r²SCAN+U run on orthorhombic Mg2NiFeO4 (space group Imma) finished: calculated minimum vertical gap between the valence and conduction bands = 1.98 eV
DFT (PBE) run on Hf2IrGe (space group P21/m) finished: atomic volume = 19.2 Å^3/atom
DFT (r2SCAN) run on tetragonal RbPd2HgTl (space group I-4m2) finished: compression modulus = 50 GPa
DFT (r2SCAN) run on orthorhombic Cu2CoO3 (space group Cmc21) finished: magnetization M = 0.00 μB/atom
DFT (r2SCAN) run on orthorhombic Ac2Mn2O7 (space group Cmcm) finished: mass per unit volume = 8.28 g cm⁻³, E_coh per atom = 5.89 eV per atom
DFT (r2SCAN) run on VIr3 (space group Pm-3m) finished: atomic volume = 13.8 Å^3/atom; vs experimental value: volume = 13.83 Å³/atom (diffraction)
DFT (r2SCAN) run on tetragonal RuIrCu2Zn4 (space group P4/mmm) finished: compression modulus = 165 GPa
r²SCAN+rVV10 run on orthorhombic ZnCo2F6 (space group Immm) finished: magnetization M = 0.00 μB/atom